Calculated properties

tetragonal PdZn₃ (I4/mmm)
functional: r²SCAN-L
remark: doubtful: it includes the strain energy of another functional's geometry
formation energy: -0.33 eV/atom

(101) tetragonal Ti₃Sb surface (I4/mcm), 7.0 Å thick
functional: DFT-LDA
density of states within about 0.2 eV of the Fermi level: 1.258 states/eV per atom

monoclinic AsP₅ (Cm)
functional: r²SCAN+D3(BJ)
formation energy: 0.03 eV/atom

(112̄0) rhombohedral CsRbHCl surface (R3m), 4.5 Å thick
functional: HSE12s
electron affinity: 0.72 eV

KNaZnSe2 (C2/c)
functional: r²SCAN
formation energy: -1.14 eV/atom

tetragonal ScTi₂Ir₉ (P4/mmm), substitutional Ag impurity at the Ir site (Ag_Ir) (site 1 of 4), doped with 11.1% silver
functional: HSE
density of states within about 0.4 eV of the Fermi level: 0.558 states/eV per atom

trigonal ordered Cd₀.₁₂₅Zn₀.₈₇₅Te (P3m1), substitutional In impurity at the Zn site (In_Zn) (site 5 of 7), 1/21 substitution
functional: r²SCAN
substitution energy: 1.26 eV

(112̄0) rhombohedral VZrCN surface (R3̄m), 6.2 Å thick
functional: PBEsol+DMFT
largest lasting moment of a d shell in the paramagnet: 0.264 μB
largest instantaneous moment of a d shell: 1.780 μB
mass enhancement of the quasiparticles: 1.205

orthorhombic Ti₂VSi₃ (Amm2)
functional: HSE
remark: doubtful: it includes the strain energy of another functional's geometry
formation energy: -0.54 eV/atom

tetragonal MnGaGe (P4/nmm), substitutional Sn impurity at the Ga site (Sn_Ga), 1/8 substitution
functional: PET-OMat-S (machine-learned potential)
substitution energy: 0.80 eV

tetragonal Li₃Hg₂In₃S₈ (P4̄)
functional: r²SCAN
elastic constant C33: 59.59 GPa
elastic constant C44: 25.77 GPa
Poisson's ratio (Hill average): 0.333
longitudinal speed of sound in a polycrystal: 3.839 km/s
transverse speed of sound in a polycrystal: 1.921 km/s
elastic Debye temperature: 223.6 K

trigonal TiNbCAs (P3̄m1), neutral C antisite on the Ti site (C_Ti), 32-atom cell, μi = μi(pure element)
functional: r²SCAN
formation energy: 7.45 eV

(110) cubic Mn₂FeSn surface (F4̄3m), 4.2 Å thick
functional: GGA-PBEsol
net magnetic moment: 2.17 μB/atom

trigonal AuCu (P3̄m1), substitutional Co impurity at the Cu site (Co_Cu), 1/18 substitution
functional: r²SCAN
density of states within about 0.4 eV of the Fermi level: 0.316 states/eV per atom
spin polarisation near the Fermi level: -3.75 %
largest spin moment on one atom: 1.959 μB

(010) monoclinic Zr₂PtGe surface (P2₁/m), 7.8 Å thick
functional: MS0
calculated band gap: 0.00 eV

monoclinic Pd₂Ni (C2/m)
functional: MEAM (force field)
bulk modulus: 187 GPa

monoclinic Mg₂Cd₄SSe₅ (Pm), substitutional Sb impurity at the Se site (Sb_Se) (site 1 of 5), 1/10 substitution
functional: mBEEF
net spin moment of the cell: 0.998 μB
largest spin moment on one atom: 0.263 μB

(0001) hexagonal Ru₄Rh₃ surface (P6₃/m), 10.7 Å thick
functional: HSE12
density of states within about 0.2 eV of the Fermi level: 0.824 states/eV per atom

CaLaCuGa, thin (110)-oriented layer, roughly 10 Å in thickness, outermost Ca sites occupied by Ba
functional: GGA-PBEsol
mean distance to the nearest neighbour: 2.948 Å
height between the outermost atoms: 9.431 Å
distance from a replaced site to the nearest atom of the rest of the film: 3.310 Å

γ′-Ni₃Al
functional: PBEsol+SOC
net magnetic moment: 0.17 μB/atom
experimental value: net moment = 0.0563 μB/atom (at a low temperature)

Mg4IrRh3 (R-3m), neutral Ir-on-Mg antisite (next to 3 Ir and 5 Rh), 32-atom cell
functional: GGA-PBEsol
density of states within about 0.4 eV of the Fermi level: 0.725 states/eV per atom

monoclinic HfZrTaTeSe₅ (Cm)
functional: DFT-LDA
density of states within about 0.4 eV of the Fermi level: 0.408 states/eV per atom

monoclinic LiBa₂AlS₄ (P2₁/m)
functional: r²SCAN+D4
volume: 24.7 Å³/atom

CsBeCl3 (C2/m)
functional: GGA-PBEsol
volume: 27.7 Å³/atom

6R-TaS₂, substitutional Sn impurity at the Ta site (Sn_Ta) (site 2 of 2), 1/8 substitution
functional: DFT-LDA
remark: doubtful: it includes the strain energy of another functional's geometry
substitution energy: 4.51 eV

K2TaSnO6 (Fm-3m), neutral O interstitial, 30-atom cell
functional: HSE
remark: doubtful: the average over energy may be far from the value at the Fermi level itself, and can even change the other way
density of states within about 0.4 eV of the Fermi level: 0.412 states/eV per atom

LaC8 (P6/mmm), (10-11) surface, 9.5 Å film
functional: GGA-PBEsol
surface energy: 1.75 J/m2

Ta₂W₂MoS₁₀, 2D slab
functional: r²SCAN
electron affinity: 5.66 eV

orthorhombic ScTeI (Pmmn)
functional: HISS
calculated smallest direct gap: 1.808 eV
hole mass (harmonic mean over directions): 0.366 m_e

(112̄0) hexagonal Ca₂NCl surface (P6₃/mmc), 5.4 Å thick
functional: GGA-PBEsol
ionization energy: 2.96 eV

trigonal Tl₂LiMnH₆ (P3̄m1)
functional: r²SCAN
net magnetic moment: 0.20 μB/atom

orthorhombic Zn₆S₅Se (C222), neutral native Zn interstitial (Znᵢ), 24-atom cell, μi = μi(pure element)
functional: r²SCAN+D4+SOC
remark: doubtful: it includes the strain energy of another functional's geometry
formation energy: 3.35 eV